Computed values

ilmenite-type ZnSiO3 in R-3
functional: PBE
average volume per atom: 9 Å^3/atom
experiment: ZnSiO3 (C2/c): volume = 11.05 Å³/atom (diffraction)

Ca2FeMoO6 in P21/c, +3% biaxial strain in the (010) plane
functional: PBEsol
remark: doubtful
average volume per atom: 11 Å^3/atom
experiment: unstrained Ca2FeMoO6 (P21/c): volume = 11.52 Å³/atom (diffraction)

SrHg in Pm3̄m
functional: MACE-MPA-0 (machine-learned potential)
average volume per atom: 33 Å^3/atom
experiment: volume = 30.93 Å³/atom (diffraction)

cubic BAs in F-43m, -2.4% biaxial strain in the (001) plane
functional: PBEsol
average volume per atom: 13 Å^3/atom
experiment: unstrained BAs (F-43m): volume = 13.63 Å³/atom (diffraction)